crystal & symmetry & system & functional & remark & result & experiment \\
\hline
InGaP$_2$ & P$\bar{4}$m2, #115 & on the lattice of InGaAs2 & SevenNet-l3i5 (machine-learned potential) & without LO-TO splitting & highest zone-center phonon 308 cm-1 & unstrained InGaP2 (alloy, F-43m): highest zone-centre phonon 372 cm⁻¹ (infrared transmission) \\
MnCo$_2$ & P$\bar{3}$m1, #164 & at 7.5 GPa & PW91 & - & density of states within about 0.2 eV of the Fermi level 1.431 states/eV per atom; mean Fermi velocity 3.058 10⁵ m/s & - \\
HfSn3Se8 & Pm-3m & at 2 GPa & PBEsol & - & lattice constant a 6.617 Å; density 6.687 g/cm³; mean distance to the nearest neighbour 2.776 Å; shortest distance from Hf to its first shell of neighbours 2.730 Å; longest distance from Hf to its first shell of neighbours 2.730 Å; change in volume -3.087 % & - \\
K$_2$Na$_2$PBr & P4mm, #99 & - & MS2 & doubtful & hole mass (harmonic mean over directions) 0.540 m_e & - \\